Computed values

GGA-PBE predicts that HfO₆Sr₂Zr (space group I4/m, No. 87) has a computed E_gap of 3.76 eV.

DFT-LDA gives Cd₃O₄Zn (space group P-43m, No. 215) a computed E_gap of 0.00 eV. As measured, Cd3O4Zn (alloy, Fm-3m) has an optical gap of 2.8 eV.

DFT-LDA predicts that Y₂O₂Te (yttrium oxytelluride) (space group I4/mmm, No. 139) has a computed E_gap of 1.04 eV.

HSEsol gives ScInN2 (space group Pmmn) a computed E_gap of 2.91 eV.

LDA (VWN) predicts that a nanosheet of Sb₂SnTe₄ (space group R-3m, No. 166) (layer count 2) has a computed E_gap of 0.33 eV.

GGA-PBEsol gives Al₃BGa₃In₂N₁₂Sc₃ (space group P3, No. 143) a computed E_gap of 1.72 eV.

GGA-PBEsol gives CsO₆Rb₅ (space group Imm2, No. 44) a computed E_gap of 1.79 eV.

GGA-PBEsol predicts that wurtzite aluminum nitride(10-10) surface (16.2 Å thin film) has a computed E_gap of 2.76 eV. In the lab, bulk AlN (wurtzite, P63mc) shows a band gap of 6.2 eV (300 K, direct).